Calculated properties

Within DFT (r2SCAN), LaCu2Si2 (I4/mmm) is found to have a near-Fermi-level density of states (DOS, window half-width ≈ 0.2 eV) of 0.271 states/eV per atom.

Within LDA (VWN), TiPt2 intermetallic (Cmmm) is found to have a near-Fermi-level density of states (DOS, window half-width ≈ 0.2 eV) of 1.075 states/eV per atom and a max. atomic spin moment ms of 0.000 μ_B.

Within DFT-PBEsol, L12 NbRh3 (with the lattice vectors of HfRh3) is found to have a near-Fermi-level density of states (DOS, window half-width ≈ 0.2 eV) of 0.589 states/eV per atom, an average electron speed at the Fermi level of 5.078 10⁵ m/s, a direction-averaged ωp of 5.505 eV and an orientation-averaged ρλ product of 9.586 10⁻¹⁶ Ω m².

Within DFT-PBEsol, fcc Re is found to have a near-Fermi-level density of states (DOS, window half-width ≈ 0.2 eV) of 0.844 states/eV per atom, an average electron speed at the Fermi level of 7.431 10⁵ m/s, a G_Hill of 200.0 GPa, a polycrystalline Young's modulus (Hill) of 512.7 GPa, a second-order elastic constant C11 of 597.7 GPa and a second-order elastic constant C12 of 288.6 GPa. In the lab, Re (P63/mmc) shows a shear modulus of 178.8 GPa (single crystal, Hill average of measured single-crystal constants). In the lab, Re (hcp, P63/mmc) shows a Young's modulus of 460 GPa (293 K, in tension).

Within DFT (LDA), TiAgAl2 intermetallic (P3m1) is found to have a near-Fermi-level density of states (DOS, window half-width ≈ 0.2 eV) of 0.899 states/eV per atom, an average electron speed at the Fermi level of 2.440 10⁵ m/s, a direction-averaged ωp of 3.902 eV, a bare in-plane plasma frequency ωp,ab of 4.051 eV, a ħω_p,c of 3.586 eV and an orientation-averaged ρλ product of 10.86 10⁻¹⁶ Ω m².

Within RPBE, CsCl-type RuGa is found to have a near-Fermi-level density of states (DOS, window half-width ≈ 0.2 eV) of 0.967 states/eV per atom, an average electron speed at the Fermi level of 4.505 10⁵ m/s, a direction-averaged ωp of 7.184 eV and an orientation-averaged ρλ product of 5.906 10⁻¹⁶ Ω m².

rock-salt YS (Fm-3m) (-0.8% biaxial strain in the (001) plane) was studied in DFT (r2SCAN), where its near-Fermi-level density of states (DOS, window half-width ≈ 0.2 eV) equals 0.430 states/eV per atom, its average electron speed at the Fermi level equals 9.121 10⁵ m/s, its direction-averaged ωp equals 6.967 eV, its bare in-plane plasma frequency ωp,ab equals 7.000 eV, its ħω_p,c equals 6.902 eV and its orientation-averaged ρλ product equals 9.947 10⁻¹⁶ Ω m².

Within DFT-PBEsol, SrRu2P2 (I4/mmm) is found to have a near-Fermi-level density of states (DOS, window half-width ≈ 0.2 eV) of 0.327 states/eV per atom, a G_Hill of 59.48 GPa, a polycrystalline Young's modulus (Hill) of 147.5 GPa, a second-order elastic constant C11 of 251.5 GPa, a second-order elastic constant C12 of 104.3 GPa and a second-order elastic constant C13 of 54.46 GPa.

Within DFT-PBEsol, B2 CoAl (Pm-3m) is found to have a near-Fermi-level density of states (DOS, window half-width ≈ 0.2 eV) of 0.406 states/eV per atom, a G_Hill of 118.9 GPa, a polycrystalline Young's modulus (Hill) of 296.4 GPa, a second-order elastic constant C11 of 303.9 GPa, a second-order elastic constant C12 of 139.7 GPa and a second-order elastic constant C44 of 152.4 GPa. When it is measured, the Young's modulus is 294 GPa (B2).

Within DFT-PBEsol, CaIrSi3 (I4mm) is found to have a near-Fermi-level density of states (DOS, window half-width ≈ 0.2 eV) of 0.374 states/eV per atom, a G_Hill of 46.56 GPa, a polycrystalline Young's modulus (Hill) of 123.7 GPa, a second-order elastic constant C11 of 157.7 GPa, a second-order elastic constant C12 of 87.84 GPa and a second-order elastic constant C13 of 97.42 GPa.

Zn3NSb (Pm-3m) was studied in LAK, where its near-Fermi-level density of states (DOS, window half-width ≈ 0.2 eV) equals 0.158 states/eV per atom.

CsCl-type AgCd was studied in DFT-PBEsol, where its near-Fermi-level density of states (DOS, window half-width ≈ 0.2 eV) equals 0.250 states/eV per atom, its average electron speed at the Fermi level equals 14.61 10⁵ m/s, its G_Hill equals 21.25 GPa, its polycrystalline Young's modulus (Hill) equals 59.46 GPa, its second-order elastic constant C11 equals 101.8 GPa and its second-order elastic constant C12 equals 96.44 GPa.

the tantalum vanadium nitride TaVN2 (P-6m2) was studied in DFT (LDA), where its near-Fermi-level density of states (DOS, window half-width ≈ 0.2 eV) equals 0.108 states/eV per atom.

Within DFT-PBEsol, WMo2Pt intermetallic (P4/mmm) is found to have a near-Fermi-level density of states (DOS, window half-width ≈ 0.2 eV) of 0.802 states/eV per atom, an average electron speed at the Fermi level of 6.057 10⁵ m/s, a G_Hill of 130.6 GPa, a polycrystalline Young's modulus (Hill) of 342.0 GPa, a second-order elastic constant C11 of 403.0 GPa and a second-order elastic constant C12 of 248.8 GPa.

RuNi intermetallic (R-3m) was studied in DFT-PBEsol, where its near-Fermi-level density of states (DOS, window half-width ≈ 0.2 eV) equals 1.300 states/eV per atom, its average electron speed at the Fermi level equals 3.739 10⁵ m/s, its G_Hill equals 143.2 GPa, its polycrystalline Young's modulus (Hill) equals 368.1 GPa, its second-order elastic constant C11 equals 506.4 GPa and its second-order elastic constant C12 equals 211.6 GPa.

Within DFT-PBEsol, bcc Nb (-2% uniaxial deformation along [110]) is found to have a near-Fermi-level density of states (DOS, window half-width ≈ 0.2 eV) of 1.475 states/eV per atom, an average electron speed at the Fermi level of 5.712 10⁵ m/s, a direction-averaged ωp of 9.445 eV, an orientation-averaged ρλ product of 3.797 10⁻¹⁶ Ω m², a strain energy of 1.998 meV per atom and a uniaxial stress σ (positive in tension) of -1.400 GPa. Experiment gives unstrained Nb (Im-3m) a plasma energy of 7.91 eV (from infrared Drude fit, optical) and a product of resistivity and mean free path of 3.72 10⁻¹⁶ Ω m² (the material constant of Mayadas et al.).

TaAl intermetallic (P4/mmm) was studied in DFT (LDA), where its near-Fermi-level density of states (DOS, window half-width ≈ 0.2 eV) equals 0.377 states/eV per atom, its average electron speed at the Fermi level equals 6.052 10⁵ m/s, its direction-averaged ωp equals 5.390 eV, its bare in-plane plasma frequency ωp,ab equals 4.732 eV, its ħω_p,c equals 6.510 eV and its orientation-averaged ρλ product equals 12.85 10⁻¹⁶ Ω m².

Within RPBE, rock-salt TiN (Fm-3m) (+1% uniaxial strain along [111]) is found to have a near-Fermi-level density of states (DOS, window half-width ≈ 0.2 eV) of 0.448 states/eV per atom, an average electron speed at the Fermi level of 6.689 10⁵ m/s, a direction-averaged ωp of 7.435 eV, a bare in-plane plasma frequency ωp,ab of 7.483 eV, a ħω_p,c of 7.339 eV and an orientation-averaged ρλ product of 6.195 10⁻¹⁶ Ω m². As measured, unstrained TiN (Fm-3m) has a plasma energy of 7 eV.

the calcium germanide CaGe (Cmcm) (with the lattice vectors of CaSi) was studied in DFT-PBE, where its near-Fermi-level density of states (DOS, window half-width ≈ 0.2 eV) equals 0.432 states/eV per atom and its average electron speed at the Fermi level equals 4.159 10⁵ m/s.

NbSiC (P4/nmm) was studied in DFT-PBEsol, where its near-Fermi-level density of states (DOS, window half-width ≈ 0.2 eV) equals 0.456 states/eV per atom, its direction-averaged ωp equals 8.190 eV, its bare in-plane plasma frequency ωp,ab equals 6.982 eV, its ħω_p,c equals 10.19 eV, its orientation-averaged ρλ product equals 6.204 10⁻¹⁶ Ω m² and its basal-plane resistivity scaling figure of merit (ρ0λ) equals 8.395 10⁻¹⁶ Ω m².

the hafnium silicide Hf2Si (I4/mcm) was studied in DFT (r2SCAN), where its near-Fermi-level density of states (DOS, window half-width ≈ 0.2 eV) equals 0.342 states/eV per atom, its direction-averaged ωp equals 3.553 eV, its bare in-plane plasma frequency ωp,ab equals 2.778 eV, its ħω_p,c equals 4.737 eV, its orientation-averaged ρλ product equals 20.79 10⁻¹⁶ Ω m² and its basal-plane resistivity scaling figure of merit (ρ0λ) equals 31.57 10⁻¹⁶ Ω m².

Within SCAN, NiAs-type NiBi (P63/mmc) is found to have a near-Fermi-level density of states (DOS, window half-width ≈ 0.2 eV) of 0.592 states/eV per atom and an average electron speed at the Fermi level of 6.453 10⁵ m/s.

the hafnium zirconium vanadium nitride HfZrV2N4 (Cmmm) (with the lattice vectors of HfZrTi2N4) was studied in DFT-PBEsol, where its near-Fermi-level density of states (DOS, window half-width ≈ 0.2 eV) equals 0.752 states/eV per atom, its DOS spin polarization near EF equals 43.67 % and its max. atomic spin moment ms equals 0.928 μ_B.

VB2 (R-3m) was studied in rev-vdW-DF2, where its near-Fermi-level density of states (DOS, window half-width ≈ 0.2 eV) equals 0.202 states/eV per atom.

CsCl-type PdCa (Pm-3m) was studied in DFT-PBEsol, where its near-Fermi-level density of states (DOS, window half-width ≈ 0.2 eV) equals 0.400 states/eV per atom, its direction-averaged ωp equals 4.747 eV and its orientation-averaged ρλ product equals 16.35 10⁻¹⁶ Ω m².

Within RPBE, L12 Ag3Au (Pm-3m) (remark: doubtful) is found to have a near-Fermi-level density of states (DOS, window half-width ≈ 0.2 eV) of 0.311 states/eV per atom and an average electron speed at the Fermi level of 10.63 10⁵ m/s.

antiperovskite La3InN (Pm-3m) was studied in DFT-PBEsol, where its near-Fermi-level density of states (DOS, window half-width ≈ 0.2 eV) equals 0.503 states/eV per atom, its direction-averaged ωp equals 3.601 eV and its orientation-averaged ρλ product equals 19.02 10⁻¹⁶ Ω m².

WC-type TaN (+4.5% uniaxial deformation along [0001]) was studied in r2SCAN+SOC, where its near-Fermi-level density of states (DOS, window half-width ≈ 0.2 eV) equals 0.019 states/eV per atom, its strain energy equals 51.26 meV per atom and its uniaxial stress σ (positive in tension) equals 33.10 GPa.

the calcium ruthenium phosphide CaRu2P2 (I4/mmm) (with the lattice vectors of CaNi2P2) was studied in DFT-PBEsol, where its near-Fermi-level density of states (DOS, window half-width ≈ 0.2 eV) equals 0.316 states/eV per atom, its direction-averaged ωp equals 4.763 eV, its bare in-plane plasma frequency ωp,ab equals 4.362 eV, its ħω_p,c equals 5.477 eV, its orientation-averaged ρλ product equals 14.21 10⁻¹⁶ Ω m² and its basal-plane resistivity scaling figure of merit (ρ0λ) equals 16.93 10⁻¹⁶ Ω m².

Within DFT (LDA), HfTi2C3 (I4/mmm) is found to have a near-Fermi-level density of states (DOS, window half-width ≈ 0.2 eV) of 0.138 states/eV per atom.

CuIr intermetallic (P-6m2) was studied in vdW-DF-cx, where its near-Fermi-level density of states (DOS, window half-width ≈ 0.2 eV) equals 1.158 states/eV per atom, its G_Hill equals 91.21 GPa, its polycrystalline Young's modulus (Hill) equals 244.2 GPa, its second-order elastic constant C11 equals 456.0 GPa, its second-order elastic constant C12 equals 208.1 GPa and its second-order elastic constant C13 equals 143.2 GPa.

Within DFT-PBE, TaRe2 intermetallic (P-3m1) is found to have a near-Fermi-level density of states (DOS, window half-width ≈ 0.2 eV) of 0.784 states/eV per atom and an average electron speed at the Fermi level of 6.024 10⁵ m/s.